HSE06 predicts that Ga₂Al₄N₃As₃ [Cm] (remark: doubtful: it includes the strain energy of another functional's geometry) has a ΔEf of -0.51 eV atom⁻¹. HSE06 gives 1T-PtSe2 [P-3m1] (remark: doubtful: it includes the strain energy of another functional's geometry) a ΔEf of -0.48 eV atom⁻¹. r2SCAN predicts that Au2ZnGeS4 [Pmn21] has a volume per atom of 21.8 Å³ per atom. SevenNet-0 (machine-learned potential) predicts that Y₆In₂CN [P4/mmm] has an incompressibility of 73 GPa. BLYP gives Lu₅CSe₄ [I4/m] a ΔEf of -1.48 eV atom⁻¹. MACE-MPA-0 (machine-learned potential) gives CaGa2S4 [I422] a volume per atom of 22.5 Å³ per atom. In the lab, CaGa2S4 (P21/c) shows a volume of 22.55 Å³/atom (270 K, diffraction). HSE06+D3 gives PF₃ [Ama2] a computed E_gap of 7.28 eV. r2SCAN predicts that Cd₂SeTe [P3m1] (+3% biaxial strain in the (11-20) plane) has a strain energy of 11.37 meV/atom and a ⟨σ∥⟩ (tension positive) of 2.033 GPa. r2SCAN gives Sr₅Pt₂Sn [I4/mcm] an incompressibility of 35 GPa. rev-vdW-DF2 predicts that Pt5PdS12 [C2/m] (+1.6% uniaxial strain along [100]) has an average electron effective mass of 0.29 m₀. LDA gives MoIr [Pnma] (-3% uniaxial strain along [001]) a density of states N(E) averaged over approximately EF ± 0.4 eV of 0.773 states/eV per atom. WC gives V₃WTi₂C₆ [P3̄m1] a density of states N(E) averaged over approximately EF ± 0.4 eV of 0.449 states/eV per atom. RPA@r2SCAN predicts that LaLiCdAs2 [P3m1] has a ΔEf of -0.99 eV atom⁻¹. PBEsol predicts that Ti5SnSi2 [I4/mcm] has a ΔEf of -0.68 eV atom⁻¹. PET-OMat-S (machine-learned potential) gives Rh₄Co₅ [I4/mmm] a ΔEf of 0.05 eV atom⁻¹. r2SCAN+D3(BJ) predicts that C₂H₇N₃O₂ [P1̄] (at 2 GPa) (remark: doubtful: two programs disagree under rVV10) has a unit cell dimension c of 8.253 Å. As measured, C2H7N3O2 (P-1) has a = 4.345, b = 6.295, c = 8.543 Å (single crystal, 293 K, single-crystal X-ray diffraction, on the paper's own axes). rev-vdW-DF2 predicts that Zr₂VS₄Te₂ [Cm] has a lattice parameter along the a axis of 13.99 Å, a unit cell dimension b of 3.600 Å, a unit cell dimension c of 9.348 Å, a volumetric mass density of 4.678 g cm⁻³, an average nearest-neighbor distance ⟨dNN⟩ of 2.549 Å and a cell angle beta (conventional cell) of 111.5 degrees. vdW-DF-cx gives Ti₄MoIr₃ [I4/mmm] a computed E_gap of 0.00 eV. sX-LDA gives Zn₂InSb₂ [Fmm2] (remark: doubtful: it includes the strain energy of another functional's geometry) an energy per atom referenced to the P3̄m1 structure of 73.40 meV/atom. HSE06+D3(BJ) gives Se₂I [C2/m] a ΔEf of -0.09 eV atom⁻¹. HSE06 predicts that InGa₆P₄Sb₃ [Cm] (+0.5% uniaxial strain along [010]) has a computed E_gap of 0.79 eV. PBEsol gives Cr₂CdC [Cm] (spins 120° spiral) a volume per atom of 11.9 Å³ per atom. PBEsol predicts that TiNb₄C₄ [I4/m] (+2% uniaxial strain along [110]) has a density of states N(E) averaged over approximately EF ± 0.2 eV of 0.496 states/eV per atom, a strain energy of 5.850 meV/atom and an axial stress under uniaxial loading (tensile positive) of 7.681 GPa. mBJ predicts that Cd₄GeSiO₈ [P2/m] (on the lattice of Cd4SnSiO8) has an average electron effective mass of 0.28 m₀.